We ran PBEsol on the Li-Al-Bi compound Li3Al2Bi2 [C2/m] and found that its a-axis lattice constant is 16.67 angstrom, its cell length b is 4.524 angstrom, its unit cell dimension c is 4.365 angstrom, its ρ is 5.109 g/cm^3, its mean nearest-neighbour distance is 2.811 angstrom and its ∠(a, c) of the conventional cell is 103.3 °.

When V [Im-3m] (at 10 GPa) is calculated with PBEsol, the D(E) averaged from about 0.2 eV below to about 0.2 eV above EF is 1.627 states/eV per atom, the mean Fermi speed is 4.310 10⁵ m/s and the melting point is 2448 K. In experiments on V (bcc, Im-3m) at ambient pressure, the melting point is 1900 °C.

We ran CHGNet 0.3.0 (machine-learned potential) on half-Heusler MgNiBi [F-43m] (at 3 GPa) (remark: without LO-TO splitting) and found that its highest optical phonon frequency at Γ is 172 cm^-1.

When cubic perovskite MoBaO3 [Pm-3m] (+2% (110) biaxial strain) is calculated with PBEsol, the lowest Γ-point phonon frequency excluding acoustic modes (imaginary reported as negative) is 118.2 cm^-1.

When Ta4Mo2RuCo [R-3m] (-1% biaxial strain in the (0001) plane) is calculated with PBE, the D(E) averaged from about 0.2 eV below to about 0.2 eV above EF is 0.466 states/eV per atom, the spin polarization near EF is 45.25 % and the maximum site-projected spin moment is 1.075 Bohr magnetons.

When AlBN2 [P3m1] is calculated with PBE0, the calculated band-gap energy is 6.29 eV.

When Ba2PbSnF8 (barium lead tin fluoride) [P4mm] is calculated with SevenNet-l3i5+D3(BJ) (machine-learned potential), the K0 is 25 GPa.

When the Ta-Mn-Zn compound TaMn3Zn4 [Cmmm] is calculated with PBEsol, the a-axis lattice constant is 7.228 angstrom, the cell length b is 10.93 angstrom, the unit cell dimension c is 2.724 angstrom, the ρ is 9.370 g/cm^3, the mean nearest-neighbour distance is 2.588 angstrom and the shortest Ta–X distance (X in the first shell) is 2.596 angstrom.

We ran EAM (force field) on the Fe-Pt-Ni compound Fe4PtNi3 [C2/m] and found that its K0 is 158 GPa.

We ran PET-OMat-S (machine-learned potential) on the Ni-Ag-Sn compound Ni3Ag3Sn2 [Pm] and found that its volume is 16.2 A^3/atom.

When NbW3O8 (niobium tungsten oxide) [P2/m] is calculated with PBEsol, the volume is 11.2 A^3/atom.

When Ba2ScTaO6 (barium scandium tantalum oxide) [P4/mmm] (-2.4% (001) biaxial strain) is calculated with r2SCAN, the lowest Γ-point phonon frequency excluding acoustic modes (imaginary reported as negative) is 87.58 cm^-1, the relative permittivity εr (electronic contribution, averaged over directions) is 4.651 and the polarization-averaged long-wavelength refractive index is 2.157.

When D022 niobium trialuminide (+2.25% (001) biaxial strain) is calculated with PBEsol, the lowest Γ-point phonon frequency excluding acoustic modes (imaginary reported as negative) is 168.8 cm^-1.

When Sr2CuO3 [Immm] is calculated with r2SCAN, the a-axis lattice constant is 3.515 angstrom, the cell length b is 3.932 angstrom, the unit cell dimension c is 12.63 angstrom, the ρ is 5.455 g/cm^3, the mean nearest-neighbour distance is 2.140 angstrom and the shortest Cu–X distance (X in the first shell) is 1.948 angstrom. Experimentally, it has a = 12.709, b = 3.914, c = 3.499 Å (orthorhombic, linear Cu-O chains, powder X-ray diffraction, on the paper's own axes).

When yttrium niobate [P2/c] (relaxed from P2/c) is calculated with PBEsol, the shortest Nb nearest-neighbor distance is 1.858 angstrom.

When Mg2PCl [R3m] is calculated with PBE+D3(BJ), the lowest Γ-point phonon frequency excluding acoustic modes (imaginary reported as negative) is 70.58 cm^-1.